GGA-PBEsol gives a film with its surfaces parallel to the (10-10) planes of PtSn (roughly 7 angstroms thick) a work function Φ of 4.3 eV.

GGA-PBE gives a nanosheet of Nb4FeSe8 (#12) (layer count 1) a work function Φ of 5.5 eV.

r²SCAN gives the (100) surface plane of LiTiO2 (#141) (4.1 Å thin film) a work function Φ of 1.7 eV.

GGA-PBE gives the (100) surface plane of Ca3Hg2 (#127) (8.4 Å thin film) a work function Φ of 3.0 eV.

GGA-PBE gives the (11-20) surface plane of ZrNbC2 (#166) (9.7 Å thin film) a work function Φ of 3.5 eV.

PW91 predicts that the (010) surface plane of Ni2Cu3Al5 (#8) (8.0 Å thin film) has a work function Φ of 4.6 eV.

LDA predicts that the (001) surface plane of CoAl2 (#10) (6.3 Å thin film) has a work function Φ of 4.6 eV.

GGA-PBE predicts that the (100) surface plane of Fe2GaAs (#4) (9.1 Å thin film) (remark: doubtful) has a work function Φ of 4.4 eV.

GGA-PBEsol predicts that the (100) surface plane of CoNiSi4 (#12) (12.3 Å thin film) has a work function Φ of 4.9 eV.

GGA-PBE gives the (010) surface plane of W2GeSi3 (#38) (11.5 Å thin film) a work function Φ of 4.3 eV.

RPBE gives the (11-20) surface plane of rhombohedral Bi (11.4 Å thin film) a work function Φ of 4.1 eV. Experimentally, Bi (rhombohedral, R-3m) has a work function of 4.34 eV.

GGA-PBE predicts that the (100) surface plane of FeNiGeSi (#4) (13.6 Å thin film) (remark: doubtful) has a work function Φ of 4.5 eV.

GGA-PBE predicts that the (10-10) surface plane of GaSe (#194) (16.3 Å thin film) has a work function Φ of 4.8 eV. In experiments on GaSe (P-6m2), the work function is 5.2 eV (ultraviolet photoemission in ultrahigh vacuum).

r²SCAN gives the (001) surface of Mo2CoS4 (C2/m) (10.8 Å film) a work function Φ of 5.3 eV.

rev-vdW-DF2 predicts that the (110) surface plane of RuCoNiGe6 (#44) (13.1 Å thin film) has a work function Φ of 4.5 eV.

GGA-PBEsol predicts that the (010) surface of NaLiGa8 (C2/m) (8.4 Å film) has a work function Φ of 3.9 eV.